- MnCuZn6 (space group P4/mmm): WC theoretical band gap 0.00 eV
- Ti2Co (space group I4/mcm): GGA-PBEsol lowest optical phonon at the zone centre (negative if imaginary) 125.0 cm⁻¹
- Si-III, at a pressure of 6 GPa: GFN1-xTB (tight binding) lowest optical phonon at the zone centre (negative if imaginary) 129.5 cm⁻¹
- CaPb4S5 (space group Immm): GGA-PBEsol (remark: doubtful) static permittivity 66.2
- LaCdAsO (space group P4/nmm): GGA-PBEsol hole mass (harmonic mean over directions) 0.289 m_e, shear modulus (Hill average) 38.96 GPa, Young's modulus (Hill average) 98.68 GPa, elastic constant C11 157.2 GPa, elastic constant C12 41.17 GPa
- KAuSe (space group Pnma): r²SCAN+SOC volume 32.6 Å³/atom; vs expt.: KAuSe (Cmcm): volume = 29.27 Å³/atom (diffraction)
- Al4P3As (space group I-42m), +2.4% uniaxial strain along [001]: GGA-PBEsol energy relative to the unstrained cell 3.061 meV/atom, uniaxial stress, positive in tension 2.024 GPa
- Mg2Zn4TeSSe4 (space group C2/m): r²SCAN density 5.477 g/cm³, mean distance to the nearest neighbour 2.582 Å, lattice constant a 6.668 Å, lattice constant b 11.45 Å, lattice constant c 6.641 Å, β of the conventional cell 110.1 °